DFT results

formula, space group, case, functional, result, observed
Al₂PdRu₂, Fmm2, -, r²SCAN+rVV10, density of states within about 0.4 eV of the Fermi level 0.892 states/eV per atom, -
alpha-SnS, Pnma, +1.2% biaxial strain in the (010) plane, HSE06, calculated smallest direct gap 1.794 eV, "unstrained SnS (alpha-SnS, orthorhombic Pnma): smallest direct gap 1.3 eV (single crystal, 300 K, spectroscopic ellipsometry)"
CdHg₅Te₆, P3m1, uniaxial strain ε = +0.8% along [0001], HSE12, calculated smallest direct gap 0.303 eV, -
S₃Se₂TeZr₃, R3, -, rVV10, lowest optical phonon at the zone centre (negative if imaginary) 63.42 cm⁻¹, -
Mg2SeTe, R-3m, -1.6% biaxial strain in the (0001) plane, r²SCAN, lattice constant a 3.972 Å; lattice constant c 19.97 Å; density 4.659 g/cm³; mean distance to the nearest neighbour 2.802 Å; shortest distance from Mg to its first shell of neighbours 2.769 Å; longest distance from Mg to its first shell of neighbours 2.901 Å, -
Cl₇RbSc₂, Cmmm, -, r²SCAN+D3(BJ)-ATM, mean electron effective mass 1.35 electron masses, -
cadmium(II) oxide, F4̄3m, -, PET-OMat-S (machine-learned potential), mean lattice thermal conductivity at 300 K 20.94 W/(m K); mean lattice thermal conductivity at 300 K with a single isotope of each element 21.96 W/(m K), -
CaCu₂Zr, P4/mmm, keeping the CaZrIr₂ lattice, optB88-vdW, density of states within about 0.2 eV of the Fermi level 0.850 states/eV per atom, -